First-principles data

r2SCAN+rVV10 gives a substitutional germanium impurity at the carbon site (site 1 of 2) in hexagonal Ta4InC3 (P6_3/mmc) (16.7% Ge) a density of states N(E) averaged over approximately EF ± 0.4 eV of 0.399 states/eV per atom.
DFT (PBEsol) gives Au5Zn4Ge (P4/mmm) a computed band gap of 0.00 eV.
DFT-LDA gives a tetragonal NbIr8(110) slab (I4/mmm) (5.8 Å film) a work function of 5.13 eV.
vdW-DF-C09 predicts that a rhombohedral CoNi(10-11) slab (R-3m) (8.5 Å film) (remark: doubtful: it includes the strain energy of another functional's geometry) has a surface formation energy of 3.15 J m⁻².
DFT (r2SCAN) gives a neutral aluminum-on-zinc antisite in rhombohedral Zn2CrAl3O8 (R-3m) (28-atom cell) a total magnetic moment per cell of 6.969 Bohr magnetons and a largest single-site spin moment (m_max) of 3.046 Bohr magnetons.
PBEsol+DMFT predicts that monoclinic PtSnMoS6 (C2) has a largest persistent d-electron local moment in the paramagnet of 0.352 Bohr magnetons and a maximum equal-time d-shell moment of 1.899 Bohr magnetons.
r2SCAN+rVV10 predicts that a substitutional gallium impurity at the cadmium site (site 1 of 8) in rhombohedral Cd4S3Se (R3m) (1 in 24) (remark: doubtful: the cell, or its vacuum, may be too small for this result) has a computed largest gap near EF of 0.777 eV.
DFT (PBEsol) predicts that a substitutional silver impurity at the titanium site (site 1 of 3) in orthorhombic Ti3TaAl8 (Amm2) (1 in 9) has a substitution energy of 1.55 eV.
DFT (r2SCAN) predicts that a trigonal ZrMoN2(10-10) slab (P31m) (6.0 Å film) has a work function of 3.40 eV.
r2SCAN+D4 predicts that orthorhombic Ag2SiSeTe2 (Cmc2_1) has a computed lowest direct bandgap of 1.038 eV.
hybrid DFT (HSE06) predicts that the (100) surface of Pd6CuZn2 (Fmmm) (8.0 Å film) has a computed band gap of 0.00 eV.
DFT-LDA gives monoclinic Pd2PtAu7Ag (Cm) (remark: doubtful: it includes the strain energy of another functional's geometry) an energy of mixing ΔE_mix (reference states: Pd2Au8Ag and Pd2Pt8Ag, both in space group C2/m) of 12.87 meV per atom.
DFT-LDA gives a slab model of the (001) surface of Au5Zn2Ga2 (about 10 Å thick (on the ordered crystal's own axes), with Cu for the outermost Au) a work function of 4.48 eV.
DFT-LDA predicts that a cubic Y6Al2O(111) slab (Fm-3m) (21.8 Å film) has a density of states N(E) averaged over approximately EF ± 0.2 eV of 0.978 states/eV per atom.
r2SCAN+D3(BJ) predicts that a freestanding sheet of trigonal VTaCSe2 (P3m1) (1 layer) has an avg. NN distance rNN of 2.311 Å, a vertical distance between the top and bottom atoms of 5.683 Å and an a-axis lattice constant of 3.226 Å.
hybrid DFT (HSE06) gives monoclinic Au4In (C2/m) a density of states N(E) averaged over approximately EF ± 0.4 eV of 0.241 states/eV per atom.
r2SCAN+SOC predicts that a substitutional mercury impurity at the aluminum site in cubic VAl12 (Im-3) (1 in 24) (remark: doubtful: it includes the strain energy of another functional's geometry) has a substitution energy of 0.61 eV.
DFT (r2SCAN) gives a trigonal In2Al2NP3(11-20) slab (P3m1) (5.8 Å film) a surface formation energy of 0.85 J m⁻².
DFT-LDA gives tetragonal Ir3Cu (P4/mmm) a density of states N(E) averaged over approximately EF ± 0.4 eV of 0.783 states/eV per atom.
DFT-LDA predicts that rock-salt americium monophosphide has an atomic volume of 21.6 Å3/atom. Measurements on it find a volume of 23.29 Å³/atom (diffraction).
hybrid DFT (HSE06) predicts that a trigonal HfZr2S6(11-20) slab (P-3m1) (4.7 Å film) has a computed lowest direct bandgap of 1.378 eV.
PBEsol+DMFT gives a tetragonal CoPt(101) slab (I4_1/amd) (10.0 Å film) a computed band gap of 0.00 eV. In the lab, bulk CoPt (phase not stated) shows a band gap of 0 eV (metallic, no gap).
HISS predicts that monoclinic Y3NiZn2 (P2/m) has an atomic volume of 21.6 Å3/atom.
DFT (PBEsol) gives a neutral indium vacancy (next to 4 Sb) in monoclinic In3Al2AsSb4 (C2) (30-atom cell) a computed largest gap near EF of 0.263 eV and a computed energy separation between the highest filled and lowest empty states of 0.000 eV.
DFT (r2SCAN) predicts that Li substituting for Zn in VZn3Ga3 (R-3m) (1 in 12) has an a-axis lattice constant of 5.266 Å, a c lattice constant of 13.61 Å, an average bond length at the dopant site (10 nearest neighbors) of 2.697 Å and a change in average atomic volume of 0.306 %.
r2SCAN+SOC gives a tetragonal PdCuSn(001) slab (I4/mmm) (6.8 Å film) a surface formation energy of 0.75 J m⁻².
PET-OMat-S (machine-learned potential) gives Ag3AuCu2Ga4 (Amm2) an atomic volume of 16.4 Å3/atom.
hybrid DFT (HSE06) predicts that monoclinic GeBiSbTe4 (Cm) has a computed band gap of 0.47 eV. As measured, GeBiSbTe4 (trigonal, R-3m) has a band gap of 0.2 eV.
r2SCAN+D3(BJ) gives a neutral tin vacancy in orthorhombic MgSnZn2O4 (Pmm2) (32-atom cell) an average outward breathing displacement of the defect's nearest neighbours of 0.425 Å and a displacement d_max of the most displaced host atom of 0.981 Å.
PET-OMAD-S+D3(BJ) (machine-learned potential) predicts that a neutral gallium vacancy (site 4 of 7) in trigonal Ga7AlSe6S2 (P3m1) (48-atom cell, from the pure elements) has a ΔEf of 2.44 eV.
hybrid DFT (HSE06) predicts that monoclinic Ag7Cu2 (C2/m) (remark: doubtful: it includes the strain energy of another functional's geometry) has a heat of formation of 0.04 eV/atom.
DFT (PBEsol) gives a substitutional gallium impurity at the silicon site (site 2 of 2) in monoclinic barium silicide (C2/m) (1 in 16) an a-axis lattice constant of 12.21 Å, a unit cell dimension b of 4.185 Å, a c lattice constant of 7.226 Å, an average bond length at the dopant site (3 nearest neighbors) of 2.509 Å and a change in average atomic volume of 1.119 %.